{"compound": "Pb10Mg2Te3Se6S3", "space_group": "I4/mmm, tetragonal", "method": "PBEsol", "atomic volume [Å3/atom]": 28.0}
{"compound": "CaLaPTe", "space_group": "R3m, rhombohedral", "system": "Vac_{La}^{0} defect, 28-atom cell, chemical potentials of the pure elements", "method": "r2SCAN", "energy of formation [eV]": 7.74}
{"compound": "Rb3RhCl2F4", "space_group": "C2/m, monoclinic", "method": "MS2", "remark": "doubtful: it includes the strain energy of another functional's geometry", "formation energy [eV atom⁻¹]": -2.09}
{"compound": "LaAg3Sb2", "space_group": "P-3m1, trigonal", "method": "HISS", "remark": "doubtful: the gap is so narrow that the bands may be inverted", "reciprocal of the direction-averaged inverse hole effective mass [m_0]": 0.169}
{"compound": "FeCoPt6Cu8", "space_group": "P-1", "method": "PBEsol", "magnetization M [Bohr magnetons per atom]": 0.31}
{"compound": "NbTi2Si2C5", "space_group": "P3m1", "system": "N substituting for C (next to 3 Si and 1 Ti), 1 in 15", "method": "r2SCAN", "substitutional energy [eV]": -1.14}
{"compound": "NbW6Mo", "space_group": "P4/mmm, tetragonal", "system": "Vac_{W}^{0} defect (site 2 of 3), 32 atoms per supercell", "method": "r2SCAN", "avg. 1NN radial relaxation around the defect (+ outward, − inward) [angstrom]": -0.008, "maximum host-atom displacement [angstrom]": 0.032}
{"compound": "TaNi4Ga(010)", "space_group": "C2/m, monoclinic", "system": "15.5 Å thin film", "method": "HSE06", "E_vac − E_F [eV]": 4.65}
{"compound": "ScZrIn(100)", "space_group": "I4mm, tetragonal", "system": "8.2 Å thin film", "method": "r2SCAN+D3(BJ)", "D(E) averaged from about 0.2 eV below to about 0.2 eV above E_F [states/eV per atom]": 1.032}
{"compound": "tetraberyllium boride (Be4B)", "space_group": "P4/nmm, tetragonal", "method": "PET-OMAD-S (machine-learned potential)", "atomic volume [Å3/atom]": 7.8, "observed": "volume 8.00 Å³/atom (diffraction)"}
{"compound": "Y2PdAg", "space_group": "P4/mmm, tetragonal", "system": "Y_{i}^{0} defect, 32 atoms per supercell", "method": "WC", "D(E) averaged from about 0.4 eV below to about 0.4 eV above E_F [states/eV per atom]": 0.746}
{"compound": "MgHfCuZn", "space_group": "F-43m", "system": "(110) surface, 4.5 Å film", "method": "PBEsol", "D(E) averaged from about 0.2 eV below to about 0.2 eV above E_F [states/eV per atom]": 0.599}
{"compound": "CaMnCl6", "space_group": "C2, monoclinic", "system": "2D sheet, 2 ML", "method": "rVV10", "cleaving energy [J/m^2]": 0.22}
{"compound": "Ga3Al5N7As", "space_group": "Cm, monoclinic", "method": "r2SCAN-L", "D(E) averaged from about 0.4 eV below to about 0.4 eV above E_F [states/eV per atom]": 0.029}
{"compound": "B2 VRu", "space_group": "Pm-3m", "system": "Y substituting for V, 1 in 16", "method": "r2SCAN+SOC", "remark": "doubtful: it includes the strain energy of another functional's geometry", "substitutional energy [eV]": 0.83}
{"compound": "Ru3Ir2Ni", "space_group": "P3m1, trigonal", "method": "HSE06", "remark": "doubtful: it includes the strain energy of another functional's geometry", "formation energy [eV atom⁻¹]": 0.09}